We ran rev-vdW-DF2 on trigonal VSnSe₄ (P3̄m1, #164) (remark: doubtful: it includes the strain energy of another functional's geometry) and found that its E_form is -0.44 eV per atom. We ran GGA-PBE on orthorhombic ordered Cs₀.₇₅Rb₀.₂₅F (Cmmm, #65) (remark: doubtful) and found that its m_h* (harmonic average over directions) is 2.132 mₑ. We ran GFN1-xTB (tight binding) on zinc-blende BN and found that its longitudinal sound speed in the polycrystalline material is 15.76 km/s, its v_t (polycrystal) is 10.13 km/s and its Debye temperature from elastic constants is 1835 K. Experimentally, it has a longitudinal speed of sound of 16000 m/s (zinc blende, orientational average, inelastic X-ray scattering), a transverse speed of sound of 11200 m/s (zinc blende, orientational average, inelastic X-ray scattering) and a Debye temperature of 1730 K (cubic, zinc blende). We ran GGA-PBE on Li5AgO2S (P4/mmm) (-0.75% uniaxial strain along [100]) (remark: doubtful) and found that its CBM effective mass is 0.77 mₑ. We ran DFT-LDA on cubic PdNiSi (F4̄3m, #216) and found that its DOS within ~0.2 eV of E_F is 0.569 states/eV per atom, its average v_F is 7.073 10⁵ m/s, its C11 is 206.8 GPa, its C12 is 175.9 GPa and its C44 is -6.76 GPa. When a sheet of Cd2PI is calculated with GGA-PBE, the ⟨d_NN⟩ is 2.636 Å, the thickness d from the bottommost to the topmost atom is 4.215 Å, the length of lattice vector a is 4.420 Å and the ⟨d_NN⟩ (P site, 4-fold coordination) is 2.536 Å. When hexagonal TaW₂N₃ (P6̄m2, #187) (+1% strain applied along the [0001] axis) is calculated with GGA-PBEsol, the length of lattice vector a is 2.870 Å, the c-axis length is 17.39 Å, the density is 15.82 g/cm³, the ⟨d_NN⟩ is 2.188 Å, the smallest first-neighbour distance of nitrogen is 2.163 Å and the distance from N to its farthest first-shell neighbor is 2.235 Å. When orthorhombic Nb₂WMoS₈ (Pmm2, #25) (+3% strain applied along the [100] axis) is calculated with PBE+D3(BJ), the cell volume per atom is 18.4 Å³ per atom. When monoclinic LaY₂LuO₆ (Pm, #6) is calculated with GGA-PBEsol, the bulk elastic modulus is 141 GPa. When cubic PbTiO₃ (Pm3̄m, #221) (P = 5 GPa) is calculated with revTPSS, the cell volume per atom is 11.9 Å³ per atom. In the lab, PbTiO3 (P4mm) at ambient pressure shows a volume of 12.62 Å³/atom (298 K, diffraction). When trigonal RuCoPdSi₆ (P3m1, #156) is calculated with GGA-PBE, the E_form is -0.32 eV per atom. We ran PET-OMat-S (machine-learned potential) on a nanosheet of SnS (isotropic in-plane strain of +3%) and found that its energy relative to the unstrained structure is 9.805 meV per atom and its average in-plane stress σ_2D (+ tensile, − compressive) is 1.088 N/m. When trigonal Cr₁₀BSi₆ (P3̄1m, #162) is calculated with GGA-PBE, the cell volume per atom is 11.5 Å³ per atom. We ran Stillinger-Weber (force field) on orthorhombic Cd₇S₃Se₂Te₂ (Imm2, #44) (ε_biax = +1% in the (010) plane) and found that its cell volume per atom is 28.4 Å³ per atom. When rhombohedral Co₂AgCu₂ (R3̄m, #166) is calculated with GGA-PBEsol, the DOS within ~0.2 eV of E_F is 0.556 states/eV per atom, the electron spin polarization in an energy window around E_F is -45.45 % and the maximum local spin moment is 1.614 μ_B. When hexagonal TaNbW₂S₄Se₄ (P6̄m2, #187) (ε_biax = +1.6% in the (0001) plane) is calculated with WC (remark: doubtful: it includes the strain energy of another functional's geometry), the energy relative to the unstrained structure is 4.068 meV per atom. We ran GGA-PBEsol on rhombohedral SbFeO₃ (R3c, #161) (ε_biax = +1% in the (0001) plane) and found that its lattice strain Δd/d_0 of the (0001) planes is -0.222 %. We ran GGA-PBEsol on beta-NaS (P63/mmc) (+0.5% biaxial strain in the (0001) plane) (remark: doubtful) and found that its orientationally averaged electronic relative permittivity ε_r,∞ is 4.307 and its zero-frequency electronic refractive index (directional average) is 2.075. When orthorhombic CdSb (Pbca, #61) (ε_biax = -0.75% in the (001) plane) is calculated with DFT-LDA (remark: doubtful: the gap is so narrow that the bands may be crossed or inverted), the calculated E_g (direct) is 0.287 eV. We ran GGA-PBE on tetragonal GdB₅C (P4mm, #99) (lattice parameters set to LaB₅C values) and found that its ⟨d_NN⟩ is 1.796 Å and its ⟨d_NN⟩ (Gd site, 24-fold coordination) is 3.011 Å. We ran PET-OMAD-S+D3(BJ) (machine-learned potential) on tetragonal ordered HgS₀.₅Te₀.₅ (P4̄m2, #115) (+1.5% strain applied along the [001] axis) and found that its cell volume per atom is 28.8 Å³ per atom. When beta-Si₃N₄ (P = 7.5 GPa) is calculated with GGA-PBEsol, the ΔV/V_0 is -2.886 %. When cubic perovskite CsPbF₃ is calculated with MS2, the calculated E_g (direct) is 2.637 eV. When HfZrO4 (I41/a) (+2.4% uniaxial strain along [001]) is calculated with GGA-PBEsol, the cell volume per atom is 11.2 Å³ per atom. When AuCu2Br3 (P3m1) is calculated with GGA-PBEsol, the E_form is -0.18 eV per atom. When orthorhombic ordered Si₀.₁₂₅Ge₀.₈₇₅ (Pmm2, #25) (ε_biax = +0.5% in the (001) plane) is calculated with DFT-LDA, the cell volume per atom is 21.7 Å³ per atom. We ran revPBE on MnSe (P63/mmc) (at 4 GPa) (remark: not the ground state; doubtful: it relaxed to a cell whose proportions differ from the given one's by over 8%; without LO-TO splitting) and found that its highest Γ-point phonon frequency is 232 cm^-1. When AgLiTcCl6 (R3) is calculated with DFT-LDA, the DOS within ~0.2 eV of E_F is 0.982 states/eV per atom. We ran revPBE on trigonal Mn₂BiCl (P3m1, #156) (P = 3 GPa) (remark: doubtful: the gap is so narrow that the bands may be crossed or inverted) and found that its calculated band-gap energy is 0.05 eV. We ran GGA-PBE on rhombohedral Ho₂Fe₁₅Pb₂ (R3̄m, #166) and found that its cell volume per atom is 14.7 Å³ per atom. We ran PBE+rVV10L on trigonal ordered NbSe₀.₅Te₁.₅ (P3m1, #156) and found that its cell volume per atom is 25.8 Å³ per atom. We ran GGA-PBEsol on tetragonal Rh₂Ni₃Al₁₀ (P4/mmm, #123) (ε_biax = +1.5% in the (001) plane) and found that its lattice strain Δd/d_0 of the (001) planes is -0.728 %.